Within r²SCAN+U, TaVO₄ in I4₁/a, tetragonal is found to have a bulk modulus of 227 GPa.
Within r2SCAN, La₃Th₄N₇ in R3, rhombohedral is found to have a bulk modulus of 158 GPa.
MoB2 in I41/amd was studied in r2SCAN, where its bulk modulus equals 326 GPa. As measured, MoB2 (R-3m) has a bulk modulus of 299 GPa (powder, synchrotron XRD in a diamond anvil cell).
Within r²SCAN+rVV10, HgZnBr₄ in R3̄m, rhombohedral is found to have a bulk modulus of 23 GPa.
TlCd₄O₅ in I4/m, tetragonal was studied in PBEsol, where its bulk modulus equals 136 GPa.
NiBeSi in Pnma, orthorhombic was studied in r2SCAN, where its bulk modulus equals 181 GPa.
Within r²SCAN+rVV10, GaSe₂ in P2₁/c, monoclinic is found to have a bulk modulus of 21 GPa.
Within r²SCAN+rVV10, γ-MnS in P63mc is found to have a bulk modulus of 62 GPa. When MnS (Fm-3m) is measured, the bulk modulus is 74 GPa (powder, X-ray diffraction in a diamond anvil cell).
K₅Li₂Sr₂Te₃ in P3̄m1, trigonal was studied in r²SCAN+rVV10, where its bulk modulus equals 9 GPa.
Cs₄Rb₂Ti₂O₇ in P2₁/c, monoclinic was studied in r2SCAN, where its bulk modulus equals 34 GPa.
Within r²SCAN+U, MnFeO₃ in Ibca, orthorhombic is found to have a bulk modulus of 185 GPa.
Within r²SCAN+rVV10, K2NaAgAl4S8 in P212121 is found to have a bulk modulus of 44 GPa.
Within r²SCAN+rVV10, hexagonal MoTe₂ is found to have a bulk modulus of 40 GPa. When it is measured, the bulk modulus is 39.41 GPa (powder, synchrotron X-ray diffraction in a diamond anvil cell).
Li₂SrTiSe₄ in I4̄2m, tetragonal was studied in r2SCAN, where its bulk modulus equals 36 GPa.
GaAl₂N₃ in Cmc2₁, orthorhombic was studied in r2SCAN, where its bulk modulus equals 206 GPa.
Li₆Cd₅SnSb₄ in P1, triclinic was studied in r²SCAN+rVV10, where its bulk modulus equals 43 GPa.
Within r²SCAN+rVV10, huntite-type YGa₃(BO₃)₄ is found to have a bulk modulus of 201 GPa.
Within r2SCAN, NdYO2(O2) in Cm is found to have a bulk modulus of 148 GPa.
CaPb₅ in P3̄m1, trigonal was studied in r2SCAN, where its bulk modulus equals 43 GPa.
MnO in I4̄m2, tetragonal was studied in r2SCAN, where its bulk modulus equals 120 GPa. As measured, MnO (manganosite, periclase group, Fm-3m) has a bulk modulus of 142 GPa (adiabatic, from compression data, Birch-Murnaghan fit).
Si2AsP in R3m was studied in r²SCAN+rVV10, where its bulk modulus equals 40 GPa.
BeGa₂GeP₄ in I4̄2m, tetragonal was studied in r²SCAN+rVV10, where its bulk modulus equals 91 GPa.
Within r2SCAN, YAg3 in Pmmn is found to have a bulk modulus of 85 GPa.
VSbO4 in I41md was studied in r²SCAN+U, where its bulk modulus equals 217 GPa.
NbMn₂Co₄Al in P4/mmm, tetragonal was studied in r2SCAN, where its bulk modulus equals 187 GPa.
Zr₂Ir₂GeTe in P4̄m2, tetragonal was studied in PBEsol, where its bulk modulus equals 163 GPa.
Within r2SCAN, GdLu3O6 in Ia-3 is found to have a bulk modulus of 159 GPa.
Mn₇Co in Im3̄m, cubic was studied in r2SCAN, where its bulk modulus equals 89 GPa.
Within r²SCAN+rVV10, YAsO₃ in P2₁/c, monoclinic is found to have a bulk modulus of 86 GPa.
Na₄SrFe₃(PO₄)₄ in Pm, monoclinic was studied in r²SCAN+U, where its bulk modulus equals 85 GPa.
Mg₇Si₂Bi₂ in R3̄m, rhombohedral was studied in r2SCAN, where its bulk modulus equals 49 GPa.
Within r2SCAN, SrTa₂Nb₂O₆ in P4/mmm, tetragonal is found to have a bulk modulus of 218 GPa.